DFT results

Measurements on Cu2S (P43212) find a volume of 15.02 Å³/atom (diffraction). According to optB88-vdW, copper(I) sulfide (Pn-3m) has a volume per atom of 20.3 Å³/atom.
According to DFT (PBEsol), Ag2CdSiSe2S2 (Pc) has a volume per atom of 23.1 Å³/atom.
According to HSE06 hybrid DFT, SrPt2Cd3 (P6/mmm) has a volume per atom of 22.3 Å³/atom.
According to vdW-DF2, Al4SnSb (P4/mmm) has a volume per atom of 26.0 Å³/atom.
At the r2SCAN meta-GGA level, V2Rh2ZnIn (P4mm) shows a volume per atom of 15.1 Å³/atom.
As measured, SiS2 (I-42d) has a volume of 21.34 Å³/atom (diffraction). At the vdW-DF3-opt2 level, CdI2-type silicon disulfide shows a volume per atom of 18.1 Å³/atom.
Experiment gives BaO2 (I4/mmm) a volume of 16.33 Å³/atom (diffraction). According to DFT (PBEsol), BaO2 (Cmcm) has a volume per atom of 19.9 Å³/atom.
At the MS-B86bl level, Rh3Al5 (P4mm) shows a volume per atom of 14.9 Å³/atom.
According to DFT-LDA, Ge2Bi2S5 (P-3m1) has a volume per atom of 21.8 Å³/atom.
According to DFT (PBEsol), Ba2MgF6 (I4/mmm) (biaxial ε_∥ = -0.75%, (001) plane) has a volume per atom of 14.5 Å³/atom.
According to mBEEF, Ba2ZnSeO6 (Fm-3m) has a volume per atom of 12.9 Å³/atom.
At the DFT (PBEsol) level, Zr3C (Immm) shows a volume per atom of 18.6 Å³/atom.